DFT results

With PBEsol+D3(BJ), we obtain for Na3H2F (P-3m1) a mean electronic relative permittivity of 2.703, a long-wavelength refractive index (mean over directions) of 1.644 and a birefringence (extraordinary less ordinary index) of -0.055.

Calculations on Ba3TaNbO8 (R3m) with DFT (PBEsol) yield a volume of 17.0 Å³ per atom.

With r2SCAN meta-GGA, we obtain for ZrRuAl2 (Cmcm) a volume of 17.0 Å³ per atom.

With PET-OMat-S (machine-learned potential), we obtain for Sc2PtAg (P4/mmm) a volume of 19.3 Å³ per atom.

Measurements on Mg3Nd (Fm-3m) find an ordered moment of 1.3 μB (for Nd, 2 K, neutron diffraction). Calculations on Mg3Nd (Fm-3m) with DFT (PBEsol) yield a density of states within about 0.4 eV of the Fermi level of 1.991 states/eV per atom, a spin polarisation near the Fermi level of 71.64 % and a largest spin moment on one atom of 3.404 μB.

With PET-OMat-S (machine-learned potential), we obtain for ordered PbGeS0.5Te1.5 (R3m) (+1.2% (0001) biaxial strain) a volume of 30.3 Å³ per atom.

Calculations on Pb3PtS7Te (R3m) with MS-PBEl yield a volume of 27.9 Å³ per atom.

With MACE-MPA-0 (machine-learned potential), we obtain for ordered CuIn0.5Ga0.5Te2 (I-4) (+2.25% (110) biaxial strain, out-of-plane dimension fixed) a lowest optical phonon at the zone centre (negative if imaginary) of 56.64 cm⁻¹.

Calculations on CoAl5 (P4/mmm) with r2SCAN+rVV10 yield a resistivity times mean free path, ρλ (along c) of 13.55 10⁻¹⁶ Ω m².

As measured, CuGaO2 (R-3m) has a volume of 11.32 Å³/atom (diffraction). Calculations on alpha-CuGaO2 with DFT-LDA yield a volume of 10.8 Å³ per atom.

Calculations on TiPtPd2 (P4/mmm) with mBEEF yield a volume of 14.5 Å³ per atom.

With r2SCAN+rVV10, we obtain for MoTe2 (P-6m2) (+1% (0001) biaxial strain) an energy relative to the unstrained cell of 2.253 meV/atom and a mean in-plane stress, positive in tension of 1.365 GPa.